DFT results

A neutral Ni vacancy (6-fold site) in AuNi5Te8 (I-4m2) (28-atom cell) was studied in DFT-PBEsol, where its mean density of states in a window of roughly ±0.4 eV centred on E_F equals 0.620 states/eV per atom.
Within DFT-HSE06, an AgAs₂(001) slab (P2₁/c) (15.4 Å thin film) is found to have an electron affinity χ of 4.6 eV.
Within r2SCAN+rVV10, the (100) surface of Zr2Ni2Sn (P42/mnm) (3.5 Å film) (remark: doubtful: it includes the strain energy of another functional's geometry) is found to have an E_surf of 2.2 J/m2.
Ba₂MgP₂ (Cmc2₁) was studied in BEEF-vdW, where its electron effective mass m* equals 0.48 m_e.
Va(Au)⁰ (5-fold site) in La₃Au₈In₃ (P1̄) (periodic cell with 28 atoms) was studied in DFT-r2SCAN, where its mean density of states in a window of roughly ±0.4 eV centred on E_F equals 0.519 states/eV per atom.
Ba₃ScTi₂O₉ (P3̄m1) was studied in DFT-PBEsol (remark: doubtful), where its spin polarization near E_F equals -14.00 %.
Cu(Zn) (14-fold site) in Ir₄Zn₃Si (I4/mmm) (1 out of 12) was studied in DFT-PBEsol, where its mean density of states in a window of roughly ±0.4 eV centred on E_F equals 0.389 states/eV per atom.
Va(Al)⁰ in Ni₂AlO₄ (I4₁/amd) (supercell size: 28 atoms, reference: pure elements) was studied in DFT-HSE06 (remark: doubtful: it includes the strain energy of another functional's geometry), where its formation energy equals 8.6 eV.
Within DFT-HSE06, Ga(Zn) (site 2 of 2) in Zn₃Ta₂O₈ (C2/c) (1 out of 6) is found to have a calculated widest DOS gap near the Fermi level E_F of 4.768 eV and a calculated HOMO-LUMO gap of 0.000 eV. Experimentally, undoped Zn3Ta2O8 (C2/c) has a band gap of 4.5 eV (powder, UV-Vis diffuse reflectance).
a Sc₃RhGaAl₂Sn₂(010) slab (Amm2) (17.9 Å thin film) was studied in DFT-HSE06, where its calculated energy band gap equals 0.0 eV.
Within mBEEF, Hf₃B₂ (P4/mbm) is found to have a formation energy from the elements of -0.4 eV/atom.
Within DFT-HSE06, Mg(Ca) in ordered Ba₀.₅Ca₀.₅AgZn (C2/m) (1 out of 4) is found to have a substitutional energy of 0.3 eV.